Simulation summary

NbB3 (space group C2/c) by DFT-PBEsol -> density ρ 6.10 g/cc, decomposition energy ΔE_d (compound minus competing phases) 66 meV per atom, total density of states (TDOS) at E_F 0.22 per eV per atom
ErNiSi3 (space group Cmmm) by DFT-r2SCAN -> shear modulus of elasticity 95 GPa, elastic modulus 230 GPa
(011) Na2O2 surface (space group Immm) by DFT-r2SCAN -> surface energy per unit area 0.4 J m⁻²
CdZn2O3 (space group Cc) by r²SCAN, averaged at 300 K, over all directions -> average effective mass of holes 1.71 mₑ
(001) Ho5Os2Te2 surface (space group Cmcm) by DFT-r2SCAN -> surface energy per unit area 0.8 J m⁻²
LiBeBO3 (space group P-1) by r²SCAN+rVV10 -> volume 8 A^3/atom; vs experiment: volume 8.54 Å³/atom (293 K, diffraction)
V2Fe7 (space group P-3m1) by DFT-r2SCAN -> shear modulus of elasticity 93 GPa, elastic modulus 236 GPa
Pd4CuAl (space group C2/m) by DFT-r2SCAN -> density ρ 10.19 g/cc, decomposition energy ΔE_d (compound minus competing phases) 8 meV per atom, cohesive energy 4.48 eV per atom, total density of states (TDOS) at E_F 0.32 per eV per atom
W5CoB18 (space group P3m1) by DFT-r2SCAN -> density ρ 9.00 g/cc, decomposition energy ΔE_d (compound minus competing phases) 102 meV per atom, cohesive energy 6.68 eV per atom, total density of states (TDOS) at E_F 0.27 per eV per atom
Ba2PtCu (space group R3m) by rev-vdW-DF2 -> energy cost of exfoliation per unit area (ΔE_exf) 29.8 meV/Å^2
YNi4Al (space group Cmmm) by DFT-r2SCAN -> mean energy for a set of vacant lattice sites 1.70 eV
Ca2Ni7P4 (space group Pmn2_1) by r²SCAN+rVV10 -> compression modulus 146 GPa